Volume, by material and method

C4H6N7NaO2 (P21/c). Calculations give 9.37 Å³/atom with r2SCAN+rVV10. Measurements give 9.84 Å³/atom (163 K, diffraction).

Hf2Co4P3 (P-62m). Calculations give 12.46 Å³/atom with r2SCAN. Experiment gives 12.67 Å³/atom (diffraction).

Ca12Be17O29 (F-43m). Calculations give 11.75 Å³/atom with r2SCAN. Experiment gives 11.89 Å³/atom (diffraction).

C14H8N2Se3 (Pca21). Calculations give 12.05 Å³/atom with rVV10, 12.32 Å³/atom with PET-OMat-S+D3(BJ) (machine-learned potential) and 12.53 Å³/atom with HSE06+D3. Experiment gives 12.67 Å³/atom (296 K, diffraction).

Li6Ho(BO3)3 (P21/c). Calculations give 9.76 Å³/atom with r2SCAN. In the lab it is 9.96 Å³/atom (diffraction).

tetragonal Ru2Si3 (P-4c2). Calculations give 14.14 Å³/atom with PBE, 13.74 Å³/atom with r2SCAN, 13.56 Å³/atom with PET-MAD-S 1.6+D3(BJ) (machine-learned potential), 13.79 Å³/atom with PET-MAD-S 1.6 (machine-learned potential) and 13.53 Å³/atom with HSE06. Measurements give 13.47 Å³/atom (diffraction).

RbClO4 (F-43m). Calculations give 19.44 Å³/atom with HSE06, 18.55 Å³/atom with rev-vdW-DF2, 16.48 Å³/atom with LDA, 19.8 Å³/atom with PBE and 18.36 Å³/atom with r2SCAN. Measurements give 18.65 Å³/atom (diffraction).

TaN (P-6m2). Calculations give 10.4 Å³/atom with LDA and 10.94 Å³/atom with PBE. In the lab it is 10.78 Å³/atom (diffraction).